{"formula": "Ti2VC3", "sg": "Immm, No. 71", "xc": "DFT (PBEsol)", "lattice constant a [Å]": 2.990, "lattice constant b [Å]": 4.232, "lattice constant c [Å]": 8.987, "density [g/cm³]": 5.337, "mean distance to the nearest neighbour [Å]": 2.104, "shortest distance between two atoms [Å]": 2.091}
{"formula": "β-Mn2V2O7", "sg": "C2/m", "xc": "DFT (PBE)", "lattice constant a [Å]": 6.414, "lattice constant b [Å]": 8.762, "lattice constant c [Å]": 5.061, "β of the conventional cell [°]": 102.3, "measured": "a = 6.713, b = 8.725, c = 4.969 Å (beta, monoclinic, diffraction, on the paper's own axes)"}
{"formula": "Bi8TeSe3", "sg": "P3m1, No. 156", "xc": "PBE+D3(BJ)", "lattice constant a [Å]": 4.211, "lattice constant c [Å]": 24.25}
{"formula": "Al2PAs", "sg": "P3m1", "case": "Sn substituting for Al (next to 3 As and 1 P), 1 in 18", "xc": "DFT (PBEsol)", "lattice constant a [Å]": 3.968, "lattice constant c [Å]": 6.448, "mean distance from the doped site to its 4 nearest neighbours [Å]": 2.598, "change in volume per atom [%]": 1.226}
{"formula": "CdO", "sg": "F-43m", "xc": "DFT (PBE)", "lattice constant a [Å]": 5.127, "density [g/cm³]": 6.330, "mean distance to the nearest neighbour [Å]": 2.220, "shortest distance between two atoms [Å]": 2.220, "measured": "CdO (rock-salt, Fm-3m): density = 8.15 g/cm³"}
{"formula": "HfZr3O8", "sg": "Pmm2, No. 25", "case": "N on the O site (NO) (site 6 of 6), 1 in 16", "xc": "DFT-LDA", "lattice constant a [Å]": 3.595, "lattice constant b [Å]": 7.119, "lattice constant c [Å]": 5.068, "mean distance from the doped site to its 10 nearest neighbours [Å]": 2.422, "change in volume per atom [%]": 0.607}
{"formula": "MoSe2", "case": "As on the Se site (AsSe) in a sheet, 1 in 24", "xc": "DFT (PBEsol)", "lattice constant a [Å]": 3.265, "height between the outermost atoms [Å]": 3.426, "mean distance from the doped site to its 3 nearest neighbours [Å]": 2.556, "change in area per atom [%]": -0.212}
{"formula": "Y2CoAgSb2", "sg": "R3m, No. 160", "case": "Pt on the Ag site (PtAg), 25% Pt", "xc": "DFT (PBEsol)", "lattice constant a [Å]": 4.541, "lattice constant c [Å]": 22.33, "mean distance from the doped site to its 8 nearest neighbours [Å]": 2.822, "change in volume per atom [%]": -0.405}